HSE06 predicts that Mg3SbN (P63/mmc) has a calculated bandgap of 0.00 eV. In experiments on Mg3SbN (Pm-3m), the smallest direct gap is 1.3 eV (film, 295 K, optical absorption onset).
r2SCAN gives ScTiN (R-3m, #166) a calculated bandgap of 0.00 eV.
HSE06 predicts that SrSnS3 (Pnma, #62) has a calculated bandgap of 1.60 eV.
r2SCAN predicts that LaNiP (P63/mmc, #194) has a calculated bandgap of 0.00 eV.
r2SCAN predicts that CaYbF4 (P4/nmm) has a calculated bandgap of 0.00 eV.
HSE06 gives Cs2AgGaF6 (P-3m1, #164) a calculated bandgap of 4.92 eV.
evGW0 predicts that AgMgF3 (R-3, #148) has a calculated bandgap of 5.78 eV.
HSE06 predicts that K2Pb2O3 (I213) has a calculated bandgap of 2.34 eV.
r2SCAN+rVV10 gives K2NaInSb2 (Cmce) a calculated bandgap of 1.08 eV.
G0W0 with spin-orbit coupling predicts that AsTe2O6F (Pmn21, #31) has a calculated bandgap of 5.15 eV.
r2SCAN gives TlScOF2 (P4/mmm, #123) a calculated bandgap of 2.47 eV.
r2SCAN+rVV10 gives Ba2ZnF6 (I4/mmm) a calculated bandgap of 5.71 eV.
HSE06 predicts that KIr(SO4)2 (C2/m, #12) has a calculated bandgap of 3.73 eV.
HSE06 predicts that Cu2PdWSe4 (P-42m) has a calculated bandgap of 1.43 eV.
r2SCAN predicts that Cu3AsS4 (Pmn21, #31) has a calculated bandgap of 0.16 eV. When it is measured, the band gap is 1.24 eV.
r2SCAN predicts that KNa2MgP (P4/nmm) has a calculated bandgap of 0.00 eV.
HSE06 predicts that RbNa2Ag3Sb2 (R-3m, #166) has a calculated bandgap of 0.98 eV.
HSE06 gives BaSn2Te2S (Imm2, #44) a calculated bandgap of 0.72 eV.
evGW0 gives Cs3As5O9 (P31m, #157) a calculated bandgap of 5.88 eV.
GW (G0W0@r2SCAN) gives Ca3P2 (Pnma) (start: r²SCAN) a calculated bandgap of 1.88 eV.
r2SCAN predicts that Rh2In9 (P21/c, #14) has a calculated bandgap of 0.00 eV.
GW (G0W0@r2SCAN) gives ordered ZnGe0.5Si0.5As2 (C2, #5) (start: r²SCAN) a calculated bandgap of 1.67 eV.
r2SCAN gives AgIO3 (Pnma, #62) a calculated bandgap of 2.35 eV. Measurements on AgIO3 (Pca21) find a band gap of 3.4 eV (approximate value).
HSE06 gives Sr2PdTiO6 (P-62c, #190) a calculated bandgap of 3.41 eV.